Calculated properties

PBEsol run on IrCoTa (space group Pmmm, #47), (1+1) SL finished: formation energy from the elements = -0.45 eV per atom
PET-OMat-S (machine-learned potential) run on Pt2Al (space group I4/mmm) finished: compression modulus = 199 GPa
r²SCAN run on ScKO2 (space group P63/mmc, #194) finished: volume = 13.7 Å^3/atom
PBEsol run on CV2 (space group P-3m1, #164) (remark: doubtful: the average over energy may be far from the value at the Fermi level itself, and can even change the other way) finished: DOS within ~0.4 eV of EF = 0.646 states/eV per atom
MACE-MPA-0 (machine-learned potential) run on GaCo3Sc2Zr2 (space group P4mm, #99), (2+2) SL finished: compression modulus = 110 GPa
LDA run on AuAg (space group Pm-3m, #221), (1+1) SL finished: DOS within ~0.4 eV of EF = 0.272 states/eV per atom
r²SCAN run on CeZrS4 (space group P4/nmm), 2 + 2 superlattice finished: volume = 21.9 Å^3/atom
HSE06 run on FeTa4P (space group P4/mcc, #124) finished: DOS within ~0.4 eV of EF = 0.523 states/eV per atom
PET-OMAD-S (machine-learned potential) run on NiAs-type aluminum arsenide (space group P63/mmc, #194) finished: shear modulus (VRH average) = 27.96 GPa, polycrystalline Young's modulus (Hill) = 75.44 GPa, elastic constant C11 = 126.4 GPa, elastic constant C12 = 61.24 GPa, elastic constant C13 = 55.55 GPa, elastic constant C33 = 153.1 GPa [experiment: AlAs (F-43m): shear modulus 42.4 GPa, Young's modulus 116 GPa]
HSE06 run on SnPb5Se6 (space group P4/mmm, #123) finished: calculated energy band gap = 0.35 eV
PBEsol run on Cr2As (space group Fm-3m) (remark: not the ground state) finished: volume = 14.7 Å^3/atom [experiment: Cr2As (P4/nmm): volume 13.64 Å³/atom (diffraction)]
MACE-MPA-0 (machine-learned potential) run on Fe3MnHf4 (space group P4/mmm, #123) finished: formation energy from the elements = -0.30 eV per atom